Calculated properties

r2SCAN predicts that NiCo2Si6 [P-3m1, #164] has a unit-cell parameter a of 3.759 Å and a unit cell dimension c of 9.261 Å. PBE+D3(BJ) gives NbS2Cl2 [C2/m, #12] a unit-cell parameter a of 6.198 Å, a cell length b of 11.07 Å, a unit cell dimension c of 6.566 Å, a density of 3.597 g/cm3, an average nearest-neighbor distance of 2.327 Å and a conventional-cell β of 110.9 °. In the lab, NbS2Cl2 (C2/m) shows a = 6.278, b = 11.091, c = 6.693 Å (crystal structure determination, on the paper's own axes) and a density of 3.45 g/cm³ (monoclinic, X-ray density). LDA predicts that F on the O site (F_O) in sinoite (Si2N2O) (1 in 6) has a unit-cell parameter a of 9.057 Å, a cell length b of 5.507 Å, a unit cell dimension c of 4.849 Å, an average nearest-neighbor distance at the 2-coordinate dopant site of 1.859 Å and a relative change in mean atomic volume of 2.234 %. PBE predicts that In3PAsSb [P1, #1] has a unit-cell parameter a of 4.419 Å, a cell length b of 6.260 Å, a unit cell dimension c of 7.662 Å, a density of 5.175 g/cm3, an average nearest-neighbor distance of 2.650 Å and an average distance from P to its 4 nearest neighbors of 2.610 Å. PBE gives Pb substituting for Li in layered LiCoO2 [R-3m] (under +2% of biaxial strain in the (0001) plane, 12.5% Pb) a unit-cell parameter a of 2.905 Å, a unit cell dimension c of 14.62 Å, an average nearest-neighbor distance at the 6-coordinate dopant site of 2.364 Å and a relative change in mean atomic volume of 5.494 %. r2SCAN predicts that Te on the Se site (Te_Se) in cubic PdSe2 (1 in 16) has a unit-cell parameter a of 6.268 Å, an average nearest-neighbor distance at the 4-coordinate dopant site of 2.643 Å and a relative change in mean atomic volume of 1.522 %. PBE predicts that thortveitite-type V2Mn2O7 has a unit-cell parameter a of 6.407 Å, a cell length b of 8.763 Å and a unit cell dimension c of 5.061 Å. Measurements on it find a = 6.713, b = 8.725, c = 4.969 Å (beta, monoclinic, diffraction, on the paper's own axes). PBEsol gives Ag2MgNa5O4 [C2, #5] (far pair) a unit-cell parameter a of 7.972 Å, a cell length b of 10.83 Å, a unit cell dimension c of 8.080 Å and a shortest Mg···Mg pair distance d_min of 4.560 Å. rev-vdW-DF2 predicts that ReMo3S5Se3 [Pm, #6] has a unit-cell parameter a of 5.561 Å, a cell length b of 3.213 Å, a unit cell dimension c of 12.60 Å, a density of 6.430 g/cm3, an average nearest-neighbor distance of 2.434 Å and a conventional-cell β of 90.13 °. PBE predicts that Y2GeSiO7 [Cm, #8] has a unit-cell parameter a of 6.986 Å, a cell length b of 9.152 Å and a unit cell dimension c of 4.894 Å. PBE predicts that ZrMg4N4 [P-43m, #215] has a unit-cell parameter a of 4.941 Å. rVV10 predicts that P on the Se site (P_Se) (site 2 of 4) in ordered W0.75Mo0.25Se2 [P-6m2, #187] (1 in 32) has a unit-cell parameter a of 3.356 Å, a unit cell dimension c of 26.17 Å, an average nearest-neighbor distance at the 3-coordinate dopant site of 2.432 Å and a relative change in mean atomic volume of -0.471 %. PBEsol gives Al4CuNi3 [P4/mmm, #123] a unit-cell parameter a of 4.071 Å and a unit cell dimension c of 5.787 Å. PBE predicts that SnSi5Ge6 [P-4m2] has a unit-cell parameter a of 4.025 Å and a unit cell dimension c of 17.10 Å. LDA gives rock-salt LaSe a unit-cell parameter a of 5.978 Å, a density of 6.775 g/cm3, an average nearest-neighbor distance of 2.989 Å and a separation of the closest pair of atoms of 2.989 Å. Experiment gives it a = 6.066 Å (NaCl type). PBE gives Sb on the Sn site (Sb_Sn) (next to 3 Si and 1 Sn) in ordered Sn0.25Ge0.375Si0.375 [P1, #1] (1 in 8) a unit-cell parameter a of 4.169 Å, a cell length b of 7.194 Å, a unit cell dimension c of 7.209 Å, an average nearest-neighbor distance at the 4-coordinate dopant site of 2.682 Å and a relative change in mean atomic volume of 0.592 %. PBEsol gives Ba on the K site (Ba_K) in NiKPS4 [P42/mnm, #136] (1 in 4) a unit-cell parameter a of 8.269 Å, a unit cell dimension c of 10.50 Å and an average nearest-neighbor distance at the 8-coordinate dopant site of 3.262 Å. PBE gives B on the C site (B_C) in AlTi3C2 MAX phase (25% B) a unit-cell parameter a of 3.096 Å, a unit cell dimension c of 18.88 Å, an average nearest-neighbor distance at the 6-coordinate dopant site of 2.209 Å and a relative change in mean atomic volume of 2.223 %. PBEsol predicts that ZrTiH2 [Pmmm] has a unit-cell parameter a of 3.026 Å, a cell length b of 3.104 Å and a unit cell dimension c of 4.769 Å. PBE+D3(BJ) gives PtS2 [P-3m1, #164] (under -0.8% of biaxial strain in the (0001) plane) a unit-cell parameter a of 3.555 Å and a unit cell dimension c of 4.829 Å. When unstrained PtS2 (P-3m1) is measured, a = 3.543, c = 5.039 Å (diffraction). PBEsol gives Ag3PS4 [Pmn21, #31] a unit-cell parameter a of 7.537 Å, a cell length b of 6.781 Å, a unit cell dimension c of 6.450 Å, a density of 4.865 g/cm3, an average nearest-neighbor distance of 2.220 Å and an average distance from P to its 4 nearest neighbors of 2.069 Å. In experiments on Ag3PS4 (Pmn21), a = 7.638, b = 6.853, c = 6.498 Å (single crystal, 296 K, single-crystal XRD, on the paper's own axes). PBEsol gives LaSi2NbO8 [I-4m2, #119] a unit-cell parameter a of 6.874 Å and a unit cell dimension c of 5.987 Å. PBEsol predicts that Ge substituting for Si (site 1 of 3) in HfTi3Si8 [C222] (1 in 16) has a unit-cell parameter a of 8.311 Å, a cell length b of 8.629 Å, a unit cell dimension c of 4.844 Å, an average nearest-neighbor distance at the 10-coordinate dopant site of 2.705 Å and a relative change in mean atomic volume of 0.725 %. PBEsol gives Sc2YN3 [P-3m1, #164] a unit-cell parameter a of 3.253 Å and a unit cell dimension c of 7.967 Å.